Ti₃SrBa₂O₉ in No. 25 (+1% uniaxial deformation along [010]) was studied in MACE-MPA-0 (machine-learned potential) (remark: without LO-TO splitting), where its ω_max(Γ) equals 726 cm-1.

C15 Cr₂Nb ((111) biaxial strain, ε∥ = +2%, ε⊥ = 0) was studied in GGA-PBE, where its mean distance to the closest neighbouring atom equals 2.610 Å, its shortest Nb–neighbor distance in the first coordination shell equals 2.890 Å and its distance from Nb to its farthest first-shell neighbor equals 3.058 Å.

ordered Sc₀.₅In₀.₅N in No. 166 (-3% uniaxial deformation along [0001]) was studied in HSE03 (remark: doubtful: it includes the strain energy of another functional's geometry), where its energy difference ΔE with respect to the unstrained lattice equals 15.34 meV per atom.

Within GGA-PBEsol, IrCo7 in P-6m2 (-1.5% biaxial strain in the (0001) plane) is found to have a volume of 10.8 Å3/atom.

AuAgCd2 in Pmm2 was studied in r²SCAN, where its N(EF) equals 0.241 states/eV per atom and its mean Fermi velocity ⟨vF⟩ equals 14.07 10⁵ m/s.

ordered Ga₀.₂₅In₀.₇₅N in No. 156 was studied in PET-MAD-S 1.6 (machine-learned potential), where its formation energy per atom equals -0.21 eV atom⁻¹.

TiCl₄ in No. 13 (lattice parameters set to ZrCl₄ values) was studied in DFT-LDA (remark: doubtful), where its hole effective mass mh* harmonically averaged over directions equals 3.095 m_0.

NiAs-type PbPt (-1% equibiaxial strain in (101̄0)) was studied in GGA-PBEsol, where its volume equals 21.6 Å3/atom. Experimentally, unstrained PbPt (P63/mmc) has a volume of 21.49 Å³/atom (diffraction).

Within PET-MAD-S 1.6 (machine-learned potential), cubic TiBaO₃ in No. 221 is found to have a wavenumber of the lowest-lying optical phonon at the Brillouin zone centre (negative if imaginary) of -210.5 cm-1.

PbSnSi₂Ge₄ in No. 82 (+1% equibiaxial strain in (001)) was studied in GFN1-xTB (tight binding), where its energy difference ΔE with respect to the unstrained lattice equals 1.465 meV per atom and its average in-plane stress (tensile positive) equals 0.867 GPa.

CuCoFeF6 in P321 was studied in r²SCAN, where its largest on-site spin moment equals 3.840 μB.

Na4H3F in P4/mmm (+1.5% shear strain between [110] and [001]) was studied in DFT-LDA, where its theoretical direct band gap equals 4.377 eV.